First-principles data

HSE12s predicts that La2Cu2In [Immm] has a volume per atom of 25 Å3/atom. In the lab, La2Cu2In (P4/mbm) shows a volume of 24.39 Å³/atom (diffraction).

DFT-HSE06 predicts that Cs2PdF3Cl [#38] has a volume per atom of 27 Å3/atom.